DFT results

BaSrZnAl (R3m, no. 160) | r2SCAN meta-GGA | average DOS within approximately ±0.2 eV of the Fermi level: 1.033 states/eV per atom | mean Fermi speed: 2.514 10⁵ m/s | isotropically averaged Drude plasma energy: 2.660 eV | intraband plasma frequency ω$_{p}$ (E ∥ ab): 3.162 eV | intraband plasma frequency ω$_{p}$ (E ∥ c): 1.110 eV | ⟨ρλ⟩ (orientational average): 23.73 10⁻¹⁶ Ω m²
ScAgTe2 (P3m1) | B3PW91 | calculated minimum direct band gap: 2.170 eV
Cs$_{2}$LiAlCl$_{6}$ (Fm$\bar{3}$m, no. 225), fixed Cs$_{2}$LiScCl$_{6}$ cell | G0W0+BSE | RI at 589 nm (incl. excitons): 1.748
Hf$_{2}$MoVN$_{2}$ (Pm, no. 6) | r2SCAN meta-GGA | average Mo-site bond length (3 nearest neighbors): 2.142 angstrom
Sr$_{5}$Mg (P4/mmm, no. 123), fixed Ca$_{5}$Mg cell | r2SCAN meta-GGA | mean nearest-neighbour distance: 3.667 angstrom | avg. 1NN shell distance (Sr site): 3.858 angstrom
Ge$_{3}$Si$_{7}$ (Imm2, no. 44) | DFT (PBEsol) (remark: without LO-TO splitting) | highest phonon wavenumber at q = 0 (without LO–TO splitting): 492 cm^-1; vs lab value: Ge3Si7 (alloy, Fd-3m): highest zone-centre phonon 499 cm⁻¹ (film, Raman)
AlGa3N2Sb2 (P3m1) | DFT (PBEsol) (remark: without LO-TO splitting) | highest phonon wavenumber at q = 0 (without LO–TO splitting): 638 cm^-1
Cs$_{5}$CuSbAs (R3m, no. 160) | r2SCAN meta-GGA | static k value: 15
ScGaAl (P4/nmm, no. 129) | DFT (PBEsol) | frequency of the lowest Γ-point optical mode (negative values denote imaginary frequencies): 92.05 cm^-1 | ρ$_{ab}$ (phonon-limited, 300 K): 20.73 μΩ cm | phonon-limited electrical resistivity ρ$_{c}$ at 300 K: 37.32 μΩ cm | λ: 0.332 | electron mean free path λ (300 K): 5.586 nm
Ba$_{3}$SnS$_{4}$ (Pmm2, no. 25), P = 4 GPa | PBEsol+D3(BJ) | cell volume per atom: 26 A^3/atom
Ag3CeBi2 (P-3m1) | HSE06 hybrid DFT | magnetization M: 0.2 μB/atom
HfTi$_{3}$S$_{3}$Se$_{5}$ (P3m1, no. 156) | r2SCAN+D3(BJ) | elastic constant C$_{33}$: 41.67 GPa | elastic constant C$_{44}$: 12.78 GPa | Poisson's ratio ν$_{H}$ in the Hill approximation: 0.216
Ga$_{2}$TeS (R3m, no. 160) | rev-vdW-DF2 | elastic constant C$_{13}$: 10.77 GPa | elastic constant C$_{33}$: 32.69 GPa | elastic constant C$_{44}$: 8.25 GPa | Poisson's ratio ν$_{H}$ in the Hill approximation: 0.256
LaZrN$_{2}$I (P2$_{1}$/m, no. 11), P = 2 GPa | r2SCAN meta-GGA | calculated minimum direct band gap: 2.489 eV
Ga3AlN3As (P3m1) | PET-OMat-S (machine-learned potential) | frequency of the lowest Γ-point optical mode (negative values denote imaginary frequencies): 68.18 cm^-1
MgY$_{2}$SiO$_{6}$ (I4/m, no. 87), fixed MgLa$_{2}$SiO$_{6}$ cell | WC | calculated minimum direct band gap: 3.615 eV
Ca$_{2}$CuAl$_{3}$ (R$\bar{3}$m, no. 166) | DFT (PBEsol) | ab-plane ρ × λ: 11.55 10⁻¹⁶ Ω m² | out-of-plane (c-axis) ρλ product: 13.12 10⁻¹⁶ Ω m² | Poisson's ratio ν$_{H}$ in the Hill approximation: 0.207 | aggregate compressional wave velocity V$_{P}$: 6.280 km s⁻¹ | polycrystalline transverse sound velocity: 3.816 km s⁻¹ | θ$_{D}$ from elastic constants: 465.6 K
Zr$_{6}$N (P$\bar{3}$1m, no. 162) | SCAN | average DOS within approximately ±0.2 eV of the Fermi level: 0.803 states/eV per atom
MgHfF6 (Fm-3m) | DFT (PBEsol) (remark: doubtful) | directional harmonic mean hole mass ⟨1/m$_{h}$*⟩⁻¹: 3.350 m0
Rb$_{2}$AgAuSe$_{2}$ (P$\bar{6}$m2, no. 187) | PET-MAD-S 1.6+D3(BJ) (machine-learned potential) | G$_{VRH}$: 19.55 GPa | Hill-averaged Young's modulus: 49.60 GPa | elastic constant C$_{11}$: 84.19 GPa | elastic constant C$_{12}$: 38.50 GPa | elastic constant C$_{13}$: 16.82 GPa | elastic constant C$_{33}$: 40.35 GPa
Ba2STe (R3m) | DFT-LDA | cell volume per atom: 36 A^3/atom
Hf$_{3}$Pd$_{2}$Zn (P4mm, no. 99) | DFT (PBEsol) | cell volume per atom: 18 A^3/atom
pyrochlore lutetium titanate, P = 6 GPa | HSEsol | calculated bandgap energy: 4.3 eV
InAlSb2 (R3m) | MS1 | cell volume per atom: 32 A^3/atom